According to DFT-PBEsol, zinc-blende mercury(II) telluride (pressure: 6 GPa) (remark: without LO-TO splitting) has a maximum zone-center phonon frequency (no LO-TO splitting) of 138 cm⁻¹. When HgTe (zinc blende, F-43m) is measured, the highest zone-centre phonon is 116 cm⁻¹ (film, 1.5 K, resonant Raman scattering).
At the DFT-HSE06 level, magnesium monoxide (Fm-3m, No. 225) shows a theoretical bandgap energy of 6.59 eV. Experimentally, it has a band gap of 7.8 eV.
At the DFT-r2SCAN level, Ir2Zn3 (P-3m1) shows a theoretical bandgap energy of 0.00 eV.
At the r2SCAN-L level, ScZrTi2P2 (I4mm) shows a formation energy from the elements of -1.17 eV per atom.